r2SCAN+rVV10 run on Y2Hf4O5N4 (C2/m) finished: volumetric mass density = 9.14 g cm⁻³, signed distance to the hull of all other phases (positive above) = 83 meV/atom, cohesion energy = 7.51 eV atom⁻¹
r2SCAN+D4 run on C4N4Se (P2_1/m) finished: formation enthalpy = 0.54 eV atom⁻¹
r2SCAN run on RhYSi (P-62m) finished: volumetric mass density = 6.82 g cm⁻³, signed distance to the hull of all other phases (positive above) = 76 meV/atom, cohesion energy = 5.78 eV atom⁻¹, density of states at the Fermi energy = 0.27 per eV per atom
HSE06 run on LuCuTe2 (P2/m) finished: theoretical band gap E_g = 0.87 eV
r2SCAN run on CdZr (P4/mmm) finished: B_0 = 89 GPa
r2SCAN+U run on UPaBaO6 (P2_12_12_1) finished: cell volume per atom = 17.1 A^3/atom
optB86b-vdW run on alpha-Sm (R-3m) finished: volumetric mass density = 7.71 g cm⁻³, signed distance to the hull of all other phases (positive above) = 0 meV/atom, density of states at the Fermi energy = 1.20 per eV per atom [observed: density = 7.54 g/cm³ (trigonal, 298 K)]
r2SCAN+rVV10 run on Hg3MgSe4 (R3m) finished: formation enthalpy = -0.53 eV atom⁻¹
r2SCAN+rVV10 run on Li6Co3I14 (P-1) finished: volumetric mass density = 4.01 g cm⁻³, cohesion energy = 2.72 eV atom⁻¹
r2SCAN run on Al2Ir2Si (P-3m1) finished: cell volume per atom = 15.0 A^3/atom
HSE06 run on BiSiTe3 (R-3) finished: theoretical smallest direct band-gap energy E_g,dir = 1.29 eV [observed: band gap = 0.25 eV (infrared absorption edge)]
the Hubbard-I limit (on PBEsol, with multiplets scaled to measurement) run on Eu2PBr2 (P-3m1) finished: valence state of the f-block ion (Hubbard-I limit) = 2.5, Hubbard-I charge-transfer energy Δ_CT (filled bands → f shell) = 0.7 eV
r2SCANh run on chalcopyrite ZnSnP2 (I-42d) finished: magnetic moment per atom = 0.00 Bohr magnetons per atom
PBE run on NaY2FeO6 (P21/c) finished: largest local moment = 2.21 μB, μ_0M_s = 0.00 T, energy change from FM to the most stable non-FM ordering = -5 meV per magnetic atom
r2SCAN run on Co2NaO4 (Fd-3m) finished: largest local moment = 0.36 μB, μ_0M_s = 0.17 T, absolute spin polarisation at the Fermi level = 100 %, energy change from FM to the most stable non-FM ordering = 12 meV per magnetic atom [observed: Na0.5CoO2 (alloy, Pmmn): ordered moment = 0.34 μB (for Co, Co1 site (larger moment), low temperature, neutron diffraction)]
r2SCAN run on Hf6Sc2Lu (Cm) finished: formation enthalpy = 0.03 eV atom⁻¹
r2SCAN run on FeNa2IO6 (R3) finished: magnetic moment per atom = 0.00 Bohr magnetons per atom
r2SCAN run on AgErTe2 (P3m1) (remark: 4f moments left out) finished: magnetic moment per atom = 0.00 Bohr magnetons per atom
r2SCAN+rVV10 run on Ga2In4Ba2S11 (P1) finished: volumetric mass density = 4.24 g cm⁻³, signed distance to the hull of all other phases (positive above) = 53 meV/atom, cohesion energy = 4.05 eV atom⁻¹
r2SCAN run on VSb (Cmcm), (111) surface finished: specific surface energy = 0.92 J/m2
rev-vdW-DF2 run on SBr2 (Cc) finished: cell volume per atom = 29.4 A^3/atom
r2SCAN run on HfTaCo2 (Fm-3m) finished: volumetric mass density = 13.11 g cm⁻³, signed distance to the hull of all other phases (positive above) = 44 meV/atom, cohesion energy = 6.21 eV atom⁻¹, density of states at the Fermi energy = 0.80 per eV per atom
r2SCAN run on Be3Co5Ti2 (R-3m) finished: formation enthalpy = -0.28 eV atom⁻¹
r2SCANh run on GaTiCu2 (Fm-3m) finished: magnetic moment per atom = 0.00 Bohr magnetons per atom
r2SCAN run on MoCrLa2O6 (P2_1/c), V_O^{0} center finished: vacancy formation energy of the most electronegative element = 5.47 eV, total magnetic moment change ΔM upon vacancy formation = 0.00 μB
PBE run on MnS2 (Pnnm) finished: magnetic moment per atom = 0.00 Bohr magnetons per atom
r2SCAN+U+rVV10 run on VI3 (P-1) finished: magnetic moment per atom = 0.50 Bohr magnetons per atom [observed: VI3 (R-3): saturation moment per atom = 0.3 μB (magnetization)]
r2SCAN run on Na3FeO2 (Fmmm) finished: theoretical band gap E_g = 0.54 eV
r2SCAN+U run on Li2Ni3RuO8 (P1) finished: magnetic moment per atom = 0.00 Bohr magnetons per atom
r2SCAN+U run on RbCrCl3 (I4/mcm) finished: largest local moment = 3.48 μB, μ_0M_s = 0.37 T, energy change from FM to the most stable non-FM ordering = 6 meV per magnetic atom
r2SCANh run on Fe2O3 (C2/m) finished: largest local moment = 3.89 μB, μ_0M_s = 0.00 T, energy change from FM to the most stable non-FM ordering = -282 meV per magnetic atom [observed: Fe2O3 (α, corundum, R-3c): ordered moment = 5 μB (for Fe, approximate, neutron diffraction); Fe2O3 (γ): saturation magnetisation = 0.52 T (298 K)]
HSE06 run on SiF4 (I-43m) finished: theoretical band gap E_g = 10.31 eV